Boltzmann equation in PET-MAD, on a structure that the potential relaxed and DFT didn't run on HfSiO4 (I4_1/amd), temperature: 300 finished: mean lattice thermal conductivity at 300 K by the Boltzmann equation in a learned potential = 21.42 W/(m K), lattice thermal conductivity in its best direction at 300 K by the Boltzmann equation in a learned potential = 26.69 W/(m K), lattice thermal conductivity in its worst direction at 300 K by the Boltzmann equation in a learned potential = 18.78 W/(m K), ratio of the best direction's lattice thermal conductivity to the worst's at 300 K by the Boltzmann equation in a learned potential = 1.42, mean lattice thermal conductivity with one isotope of each element at 300 K by the Boltzmann equation in a learned potential = 21.58 W/(m K), mean width of the phonons, as a share of their frequency, at 300 K by the Boltzmann equation in a learned potential = 0.95 % [observed: thermal conductivity = 11 W/(m K) (polycrystal, 295 K)]
r2SCAN run on TiW3 (Immm) finished: density = 15.71 g/cm³, energy above competing phases = 23 meV/atom, cohesive energy = 7.20 eV/atom, states at Fermi level = 0.74 per eV per atom
r2SCAN run on A15 Ta finished: volume = 18.5 Å³ per atom [observed: Ta (P-421m): volume = 18.41 Å³/atom (diffraction)]
HSE06 run on Sc2(CN2)3 (R-3c) finished: volume = 13.6 Å³ per atom